First-principles data

According to BLYP, shandite Co₃In₂S₂ (sheared by +1.5% between the [0001] and [112̄0] axes) has a calculated band gap of 0.0 eV. Measurements on unstrained Co3In2S2 (R-3m) find a band gap of 0 eV (a metal, no gap). According to MACE-MPA-0 (machine-learned potential), MgSnO₂ (space group P2₁/m, no. 11) has a volume of 17 Å³/atom. According to PBE, HfSnGeSi₃N₈ (space group Pm, no. 6) has a lattice constant a of 8.007 Å, a lattice constant b of 3.117 Å, a lattice constant c of 8.062 Å, a density of 5.215 g/cm³, a mean distance to the nearest neighbour of 1.809 Å and a β of the conventional cell of 116.4 °. At the PBEsol level, MgZnIn4O8 (space group F-43m) shows a calculated band gap of 1.4 eV.